Calculated properties

Crystal & Space group & Case & Theory & Cell volume per atom [A^3/atom] & measured \\
\hline
CaN2SrZn & #107 & - & DFT-r2SCAN & 17.7 & - \\
InSSb3Se4Te & #8 & - & PET-OMAD-S+D3(BJ) (machine-learned potential) & 24.9 & - \\
Al2B2GaN5 & #160 & -1.5% (0001) biaxial strain & PET-OMat-S (machine-learned potential) & 8.8 & - \\
GaAl3N3Sb & Cm & - & PET-MAD-S 1.6 (machine-learned potential) & 16.0 & - \\
wurtzite cadmium selenide & - & - & BEEF-vdW & 30.6 & volume = 28.05 Å³/atom (diffraction) \\
VMo & Fd-3m & - & HSE03 & 14.2 & - \\
HfMgN4Sc2 & #10 & uniaxial strain ε = +3% along [100] & PET-OMAD-S (machine-learned potential) & 11.3 & - \\
BrHORb2 & #11 & uniaxial strain ε = -1% along [001] & DFT-PBEsol & 25.5 & - \\
ordered In0.25Ga0.75As0.5Sb0.5 & #38 & - & r2SCAN+D4 & 26.9 & - \\
LaAgCdAs2 & P3m1 & - & optB88-vdW & 25.2 & - \\
magnesite (magnesium carbonate) & - & +1.5% (0001) biaxial strain & DFT-PBEsol & 9.5 & unstrained MgCO3 (R-3c): volume = 9.30 Å³/atom (diffraction) \\
Ag2In & #15 & - & WC & 18.5 & - \\
MnTa2Ti3 & #166 & - & DFT-PBEsol & 15.5 & - \\
SSe3SnZn2 & #8 & - & DFT-PBEsol & 24.2 & - \\
ordered Mg0.5Cd0.5Se & #8 & - & DFT-r2SCAN & 27.5 & - \\
lithium metathiogermanate & #44 & - & BLYP & 21.6 & - \\